Computed values

formula & space group & system & functional & remark & result & observed \\
\hline
Co1 La2 Ni1 O6 & R$\bar{3}$, rhombohedral & - & HISS & - & largest on-site spin moment 1.696 Bohr magnetons & - \\
BaSnF₆ (barium hexafluorostannate) & Fm3̄m & +0.8% (001) biaxial strain & HSE06 & - & V/N 24.1 Å³/atom & - \\
Co1 Ru1 Ta1 & P6$_{3}$/mmc, hexagonal & +1.5% axial strain in the [0001] direction & r²SCAN & - & V/N 13.7 Å³/atom & - \\
Ge1 Li2 Pb1 S2 Se2 & Fmm2, orthorhombic & - & PET-OMat-S (machine-learned potential) & - & V/N 22.9 Å³/atom & - \\
C1 Mg1 Ni1 Rh2 & P4/mmm, tetragonal & biaxially strained by -1.6% in the (110) plane & r²SCAN & - & V/N 12.1 Å³/atom & - \\
Na2 Rb2 S1 Se1 & P4mm, tetragonal & - & GW (G₀W₀@r2SCAN) & - & theoretical E$_{g}$ (direct) 3.092 eV & - \\
L12 ZrRh$_{3}$ & - & - & HSE06 & - & density of states within about 0.2 eV of the Fermi energy 0.568 states/eV per atom; ⟨v$_{F}$⟩ 6.140 10⁵ m/s & - \\
B3 N4 Sc1 & P$\bar{4}$m2, tetragonal & - & HSE06 & - & theoretical energy band gap 1.26 eV & - \\
As3 Cd1 Mg1 Sb1 Sn2 & Cm, monoclinic & - & PET-OMat-S (machine-learned potential) & - & lowest optical-branch frequency at the BZ center (negative for an imaginary mode) 46.03 cm⁻¹ & - \\
As2 O8 Sr1 Zr1 & C2/m, monoclinic & under 4 GPa pressure & BEEF-vdW & - & theoretical E$_{g}$ (direct) 3.420 eV & - \\
Ta2Nb2AsN3 & Pmm2 & - & PBEsol & - & density of states within about 0.2 eV of the Fermi energy 0.117 states/eV per atom & - \\
PtNi4 & I4/m & - & MEAM (force field) & - & lowest optical-branch frequency at the BZ center (negative for an imaginary mode) 168.4 cm⁻¹ & - \\
Al1 Ga4 N5 & I4/m, tetragonal & - & r²SCAN & without LO-TO splitting & maximum zone-center phonon frequency (no LO-TO splitting) 627 cm⁻¹ & - \\
Cl4 Hg1 Pb1 Tl2 & C2/m, monoclinic & biaxially strained by -2% in the (100) plane & PBEsol & - & lowest optical-branch frequency at the BZ center (negative for an imaginary mode) 18.96 cm⁻¹; one-third of the trace of the high-frequency dielectric tensor 5.492; long-wavelength refractive index n$_{∞}$ averaged over polarisation directions 2.344 & - \\
Au2 B1 O4 Sc1 & I$\bar{4}$, tetragonal & - & PBEsol & - & theoretical energy band gap 0.00 eV & - \\
Cd1 Ir2 Nb1 & P4/mmm, tetragonal & - & r2SCAN+rVV10 & - & formation energy -0.30 eV/atom & - \\
tetragonal zircon BiVO4 & I41/amd & +3% uniaxial strain along [001] & revTPSS & - & V/N 14.6 Å³/atom & unstrained BiVO4 (I41/amd): volume = 14.63 Å³/atom (diffraction) \\
B2 N1 P1 & P3m1, trigonal & biaxially strained by +2% in the (10$\bar{1}$0) plane & HSE06 & without LO-TO splitting & maximum zone-center phonon frequency (no LO-TO splitting) 959 cm⁻¹ & - \\
Bi1 In1 Na2 & Cmcm, orthorhombic & - & PBEsol & - & calculated density 5.351 g/cm3; mean nearest-neighbour (NN) spacing 3.152 Å; lattice parameter a 9.369 Å; lattice parameter b 8.375 Å; length of lattice vector c 5.850 Å; avg. NN distance at the In site (4 neighbors) 3.066 Å & - \\
Ba1 O3 & Aea2, orthorhombic & - & HSE06 & - & lowest optical-branch frequency at the BZ center (negative for an imaginary mode) 55.21 cm⁻¹ & - \\
As1 Cu1 Zn1 & P6$_{3}$mc, hexagonal & - & r²SCAN & - & density of states within about 0.2 eV of the Fermi energy 0.054 states/eV per atom & - \\
As1 Nb2 Sb3 Ta2 & Pmm2, orthorhombic & - & r²SCAN & - & density of states within about 0.2 eV of the Fermi energy 0.211 states/eV per atom & - \\
C1 N3 Ti4 & P$\bar{3}$m1, trigonal & - & r2SCAN-L & - & theoretical energy band gap 0.00 eV & - \\
AgBO$_{2}$ (silver metaborate) & I$\bar{4}$2d, tetragonal & - & r²SCAN & doubtful & m$_{h}$* (harmonic average over directions) 2.314 m0 & - \\